Computed values

DFT-PBEsol predicts that Al4P2AsSb (Pmm2) (-1% uniaxial strain along [010]) has a unit cell dimension a of 4.026 Å, a lattice parameter b of 7.980 Å, a length of lattice vector c of 5.711 Å, a crystallographic density D_x of 3.317 g/cm^3, a mean nearest-neighbour distance of 2.429 Å and a minimum distance from Al to its nearest neighbors of 2.398 Å.

As measured, unstrained WS2 (molybdenite, P63/mmc) has a = 3.145, c = 12.25 Å. As measured, unstrained WS2 (tungstenite, hexagonal, P63/mmc) has a density of 7.5 g/cm³ (283 K). PBE+D3(BJ) gives WS2 (#194) ((0001) in-plane biaxial strain of -1.5%) a unit cell dimension a of 3.107 Å, a length of lattice vector c of 12.20 Å, a crystallographic density D_x of 8.075 g/cm^3, a mean nearest-neighbour distance of 2.398 Å, a minimum distance from S to its nearest neighbors of 2.398 Å and a longest center-to-vertex distance in the S coordination polyhedron of 2.398 Å.

DFT-r2SCAN predicts that Hf2WMo3N6 (#156) (ε_[0001] = +1.6%, uniaxial) has a unit cell dimension a of 2.912 Å, a length of lattice vector c of 17.45 Å, a crystallographic density D_x of 11.83 g/cm^3, a mean nearest-neighbour distance of 2.211 Å, a minimum distance from W to its nearest neighbors of 2.200 Å and a longest center-to-vertex distance in the W coordination polyhedron of 2.206 Å.

As measured, unstrained Mo6InS8 (rhombohedral, R-3) has a = 9.46, c = 10.68 Å (hexagonal axes). DFT-PBEsol predicts that Mo6InS8 (#148) ((0001) in-plane biaxial strain of -1.5%) has a unit cell dimension a of 9.069 Å, a length of lattice vector c of 11.21 Å, a crystallographic density D_x of 5.911 g/cm^3, a mean nearest-neighbour distance of 2.407 Å, a minimum distance from In to its nearest neighbors of 2.670 Å and a longest center-to-vertex distance in the In coordination polyhedron of 2.670 Å.

In the lab, unstrained InGaO3 (P63/mmc) shows a = 3.31, c = 12.039 Å (database record of J. Inorg. Nucl. Chem. 30). DFT-PBEsol predicts that hexagonal InGaO3 (P63/mmc) (+0.5% uniaxial strain along [0001]) has a unit cell dimension a of 3.324 Å, a length of lattice vector c of 12.12 Å, a crystallographic density D_x of 6.659 g/cm^3, a mean nearest-neighbour distance of 1.994 Å, a minimum distance from In to its nearest neighbors of 2.193 Å and a longest center-to-vertex distance in the In coordination polyhedron of 2.193 Å.

DFT-PBE gives Mg2Zn3O5 (#160) (ε_[0001] = -3%, uniaxial) a unit cell dimension a of 3.295 Å, a length of lattice vector c of 38.60 Å, a crystallographic density D_x of 4.458 g/cm^3, a mean nearest-neighbour distance of 1.980 Å, a minimum distance from Mg to its nearest neighbors of 1.974 Å and a longest center-to-vertex distance in the Mg coordination polyhedron of 1.982 Å.

PBE+U gives CsCoHfO4 (Imm2) a unit cell dimension a of 6.158 Å, a lattice parameter b of 9.376 Å and a length of lattice vector c of 10.42 Å.

DFT-r2SCAN predicts that Zn5Se3Te2 (#44) (ε_[001] = +1%, uniaxial) has a unit cell dimension a of 4.126 Å, a lattice parameter b of 20.63 Å, a length of lattice vector c of 5.878 Å, a crystallographic density D_x of 5.437 g/cm^3, a mean nearest-neighbour distance of 2.491 Å and a minimum distance from Zn to its nearest neighbors of 2.454 Å.

PBE+U gives CsMgCrF6 (#74) a unit cell dimension a of 7.361 Å, a lattice parameter b of 7.413 Å and a length of lattice vector c of 10.50 Å.

DFT-PBEsol predicts that CoAgAl2 (#123) ((001) in-plane biaxial strain of -1%) has a unit cell dimension a of 2.821 Å, a length of lattice vector c of 6.821 Å, a crystallographic density D_x of 6.752 g/cm^3, a mean nearest-neighbour distance of 2.538 Å, a minimum distance from Co to its nearest neighbors of 2.443 Å and a longest center-to-vertex distance in the Co coordination polyhedron of 2.443 Å.

DFT-PBE predicts that HfMgZn4 (#51) has a unit cell dimension a of 5.258 Å, a lattice parameter b of 5.186 Å, a length of lattice vector c of 7.295 Å, a crystallographic density D_x of 7.752 g/cm^3, a mean nearest-neighbour distance of 2.712 Å and a minimum distance from Hf to its nearest neighbors of 2.962 Å.

DFT-PBEsol predicts that Mg2InAl3O8 (#8) ((100) in-plane biaxial strain of -1.6%) has a unit cell dimension a of 16.97 Å, a lattice parameter b of 3.125 Å, a length of lattice vector c of 5.447 Å, a crystallographic density D_x of 4.307 g/cm^3, a mean nearest-neighbour distance of 1.901 Å and a minimum distance from Al to its nearest neighbors of 1.798 Å.

DFT-PBE gives SnSi3Ge4 (#38) ((001) in-plane biaxial strain of -1%) a unit cell dimension a of 4.020 Å, a lattice parameter b of 8.057 Å, a length of lattice vector c of 11.59 Å, a crystallographic density D_x of 4.367 g/cm^3, a mean nearest-neighbour distance of 2.441 Å and a minimum distance from Ge to its nearest neighbors of 2.390 Å.

DFT-PBE predicts that Y4Fe16B3C (P-6m2) has a unit cell dimension a of 5.065 Å and a length of lattice vector c of 13.92 Å.

In experiments on Cu3SbSe4 (I-42m) at ambient pressure, the density is 5.77 g/cm³. DFT-PBE predicts that Cu3SbSe4 (#160) (under 3 GPa) has a unit cell dimension a of 3.910 Å, a length of lattice vector c of 40.56 Å, a crystallographic density D_x of 5.829 g/cm^3, a mean nearest-neighbour distance of 2.400 Å, a minimum distance from Se to its nearest neighbors of 2.324 Å and a longest center-to-vertex distance in the Se coordination polyhedron of 2.403 Å.

DFT-PBE predicts that SrHg2Si2 (#44) ((001) in-plane biaxial strain of -2.4%) has a unit cell dimension a of 3.964 Å, a lattice parameter b of 5.105 Å, a length of lattice vector c of 11.44 Å, a crystallographic density D_x of 7.821 g/cm^3, a mean nearest-neighbour distance of 2.706 Å and a minimum distance from Si to its nearest neighbors of 2.437 Å.

DFT-PBEsol gives Ge5Sn (#10) a unit cell dimension a of 7.153 Å, a lattice parameter b of 4.123 Å, a length of lattice vector c of 10.09 Å, a crystallographic density D_x of 5.379 g/cm^3, a mean nearest-neighbour distance of 2.495 Å and an angle β between the conventional lattice vectors a and c of 90.03 °.

PBE+U predicts that SrP2Cr2O8 (#1) has a unit cell dimension a of 4.897 Å, a lattice parameter b of 5.063 Å and a length of lattice vector c of 7.978 Å.

DFT-r2SCAN gives Ga2PAs (#156) ((0001) in-plane biaxial strain of +1.5%) a unit cell dimension a of 3.989 Å, a length of lattice vector c of 19.13 Å, a crystallographic density D_x of 4.636 g/cm^3, a mean nearest-neighbour distance of 2.400 Å, a minimum distance from Ga to its nearest neighbors of 2.361 Å and a longest center-to-vertex distance in the Ga coordination polyhedron of 2.454 Å.

DFT-PBEsol gives Zr2CoCu (Pm) (-0.75% uniaxial strain along [001]) a unit cell dimension a of 3.289 Å, a lattice parameter b of 4.055 Å, a length of lattice vector c of 5.155 Å, a crystallographic density D_x of 7.715 g/cm^3, a mean nearest-neighbour distance of 2.623 Å and a minimum distance from Co to its nearest neighbors of 2.575 Å.

In experiments on AlP (cubic, F-43m) at ambient pressure, the density is 2.4 g/cm³ (300 K). In experiments on AlP (zincblende, F-43m) at ambient pressure, a = 5.45 Å (298 K). DFT-PBEsol gives zinc-blende AlP (#216) (under 3 GPa) a unit cell dimension a of 5.409 Å, a crystallographic density D_x of 2.433 g/cm^3, a mean nearest-neighbour distance of 2.342 Å, a minimum distance from Al to its nearest neighbors of 2.342 Å, a longest center-to-vertex distance in the Al coordination polyhedron of 2.342 Å and a volume strain ε_V of -3.181 %.

DFT-PBEsol gives GeSi3O8 (#12) ((100) in-plane biaxial strain of -1%) a unit cell dimension a of 8.572 Å, a lattice parameter b of 5.419 Å, a length of lattice vector c of 4.213 Å, a crystallographic density D_x of 4.835 g/cm^3, a mean nearest-neighbour distance of 1.770 Å and a minimum distance from Ge to its nearest neighbors of 1.850 Å.

DFT-PBEsol gives W2MoCo (#225) a unit cell dimension a of 6.123 Å, a crystallographic density D_x of 15.12 g/cm^3, a mean nearest-neighbour distance of 2.651 Å, a minimum distance from Mo to its nearest neighbors of 2.651 Å and a longest center-to-vertex distance in the Mo coordination polyhedron of 2.651 Å.

PBE+U predicts that Sr3CaCr4O12 (#6) has a unit cell dimension a of 5.483 Å, a lattice parameter b of 7.633 Å, a length of lattice vector c of 5.497 Å and an angle β between the conventional lattice vectors a and c of 90.30 °.